{"compound": "YInN2", "space_group": "P3m1, No. 156", "method": "PET-MAD-S 1.6+D3(BJ) (machine-learned potential)", "K0 [GPa]": 170}
{"compound": "rutile GeO2", "system": "at p = 8 GPa", "method": "HSE06@PBE", "calculated band gap [eV]": 4.19, "experiment": "GeO2 (rutile, P42/mnm) at ambient pressure: band gap = 4.68 eV (10 K, optical absorption)"}